Simulation summary

formula & space group & case & method & remark & result & measured \\
\hline
Ti3PtS8 & R-3m & - & HSE06+D3 & - & calculated min. direct gap 0.796 eV & - \\
SiS & Cmc21 & - & HSE06+D3(BJ) & doubtful: the cells may differ in a second way, such as a distortion that only some of them made, so their differences needn't come from the stated change & calculated min. direct gap 0.815 eV & - \\
Sr4SeTe3 & Cmmm & - & hybrid DFT (HSE06) & - & calculated min. direct gap 2.490 eV; harmonic mean of the directional hole effective masses 0.379 m_e & - \\
Rb2CdGeSe4 & I-4 & constrained to the K2CdGeSe4 lattice & hybrid DFT (HSE06) & - & calculated min. direct gap 2.659 eV; median photon energy of the optical transitions 6.491 eV & - \\
Ge2SeTe & - & sheet, +0.75% biaxial strain in its plane & GW (G0W0 from r²SCAN) & - & calculated min. direct gap 1.214 eV & - \\
HfS3 & P21/m & - & HSE06+D3 & - & calculated min. direct gap 1.985 eV & HfS3 (monoclinic ZrSe3-type, P21/m): smallest direct gap 2.3 eV (nanostructure, UV-vis-NIR absorption) \\
Ge6H22N2O6P2 & P21/c & - & HSE06+D3(BJ) & - & calculated min. direct gap 4.753 eV & - \\
C18H14N2S4 & P21/c & -0.5% (100) biaxial strain & DD-r²SCANH & - & calculated min. direct gap 4.048 eV & - \\